[HSE03] BaSeBr (Immm), on the lattice of BaSBr: calculated E_gap = 2.38 eV
[DFT (PBEsol)] MgTaN2 (R-3m) (remark: without LO-TO splitting): top zone-centre optical mode = 689 1/cm
[r2SCAN meta-GGA] PbBiF5 (C2/c): heat of formation = -2.49 eV per atom
[DFT (PBEsol)] LiNbO3-type lithium metatantalate, at 5 GPa (remark: without LO-TO splitting): top zone-centre optical mode = 919 1/cm
[DFT (PBEsol)] InGa2P3 (P3m1), +1.6% biaxial strain in the (0001) plane, other dimensions held: strain energy Es = 5.661 meV atom⁻¹, average in-plane normal stress (+ tensile, − compressive) = 2.776 GPa
[DFT (PBEsol)] SrZn2 (P4/nmm): V/N = 23.8 Å³/atom; vs measured: SrZn2 (Imma): volume = 24.28 Å³/atom (diffraction)
[MACE-MPA-0 (machine-learned potential)] CoCuPt8 (Cmmm): bulk modulus B = 241 GPa
[DFT-LDA] Li2BaSe2 (P-3m1): V/N = 23.9 Å³/atom
[LAK] β-ZrSi (Cmcm) (remark: doubtful: it includes the strain energy of another functional's geometry): heat of formation = -0.91 eV per atom; vs measured: ZrSi (phase not stated): formation enthalpy = -155 kJ/mol (298 K)
[r2SCAN meta-GGA] BaVAsO6 (P312): lowest Γ-point phonon frequency excluding acoustic modes (imaginary reported as negative) = -76.49 1/cm, ε∞ (isotropic average) = 4.381, directionally averaged long-wavelength refractive index = 2.093
[HSE06 hybrid DFT] Rb2ZnGeSe4 (I-42m), -1% biaxial strain in the (100) plane: calculated E_gap = 2.70 eV
[PET-OMAD-S (machine-learned potential)] Ag3PdAl3 (I4mm): heat of formation = -0.29 eV per atom
[BEEF-vdW] NbMoSe2Te2 (P3m1) (remark: doubtful): heat of formation = -0.50 eV per atom
[HSE06 hybrid DFT] YInGa2N4 (I-4), -1.2% biaxial strain in the (001) plane: calculated minimum direct band gap = 2.726 eV
[DFT (PBEsol)] Mn4Al3Ge (P4/mmm) (remark: without LO-TO splitting): top zone-centre optical mode = 350 1/cm
[MS-PBEl] SrCO3 (R3m): calculated minimum direct band gap = 5.168 eV